According to DFT (PBEsol), Li5Cl4Br (space group I4/mmm) (12 GPa) has a V/N of 13.6 Å3/atom.

According to rigid-ion Morse (force field), TiSiO4 (space group Cmmm) (-0.75% biaxial strain in the (001) plane) has a V/N of 9.3 Å3/atom.

Experimentally, BaZrO3 (Pm-3m) at ambient pressure has a volume of 14.73 Å³/atom (diffraction). According to SevenNet-0 (machine-learned potential), cubic BaZrO3 (space group Pm-3m) (at 6 GPa) has a V/N of 14.9 Å3/atom.

According to SevenNet-0 (machine-learned potential), TiHfPb2O6 (space group P4/mmm) (3 GPa) has a V/N of 13.3 Å3/atom.

In experiments on MgCl2 (R-3m), the volume is 21.88 Å³/atom (diffraction). At the PBE+D3(BJ) level, chloromagnesite (MgCl2) shows a V/N of 22.0 Å3/atom.

As measured, K2Se (Fm-3m) has a volume of 37.69 Å³/atom (diffraction). According to DFT (PBE), antifluorite K2Se has a V/N of 38.8 Å3/atom.

At the DFT (PBE) level, Al2Nb3TiC2 (space group P-3m1) ((0001) in-plane biaxial strain of -2%) shows a V/N of 14.1 Å3/atom.

According to PET-MAD-S 1.6 (machine-learned potential), YLaO3 (space group P3m1) ((0001) in-plane biaxial strain of +2%) has a V/N of 15.2 Å3/atom.